defect chalcopyrite In2HgSe4, (001) in-plane biaxial strain of +1.5%, no out-of-plane cell relaxation; DFT (PBE); computed Eg 0.64 eV; vs experiment: unstrained In2HgSe4 (I-4): band gap 1.45 eV
Ga4Al2PAs5 (P3m1); DFT (PBEsol); formation energy -0.35 eV per atom
PtCdSeTe (P4/mmm); DFT-LDA; electronic DOS in a window of about ±0.2 eV centered on the Fermi energy 0.415 states/eV per atom
Si3C (Pmn21, no. 31); DFT (PBEsol); electronic DOS in a window of about ±0.2 eV centered on the Fermi energy 0.145 states/eV per atom
NbLiO3 (P4mm, no. 99); MACE-MPA-0 (machine-learned potential); cell volume per atom 13.4 Å3/atom; vs experiment: NbLiO3 (R3c): volume 10.61 Å³/atom (293 K, diffraction)
ReMoS3Se (P3m1, no. 156); PBE+D3(BJ); formation energy -0.64 eV per atom
ordered Ge0.5625Si0.4375 (Pm, no. 6), -1.2% isotropic strain within the (100) plane; DFT (PBEsol); energy difference ΔE with respect to the unstrained lattice 3.650 meV per atom; avg. in-plane stress (+ = tension) -2.246 GPa
PtNi (Pm-3m, no. 221); revPBE; cell volume per atom 13.6 Å3/atom
4H-Ag (P63/mmc, no. 194), P63/mmc before relaxation; LDA (VWN) (remark: doubtful: it includes the strain energy of another functional's geometry); total energy with respect to the R-3m structure -1.81 meV per atom
CaSnSe2Te, sheet, on the lattice of PbSnSe2Te; optB86b-vdW; electronic DOS in a window of about ±0.2 eV centered on the Fermi energy 0.869 states/eV per atom
ordered NiSi0.75Ge0.25 (Pm, no. 6), +2% [100] uniaxial strain; DFT (PBEsol) (remark: doubtful: the k-mesh, or the interpolation on it, may be too coarse); electronic DOS in a window of about ±0.2 eV centered on the Fermi energy 0.260 states/eV per atom
TiAl2 (P-3m1); DFT-LDA; cell volume per atom 15.7 Å3/atom; vs experiment: TiAl2 (Cmmm): volume 16.09 Å³/atom (diffraction)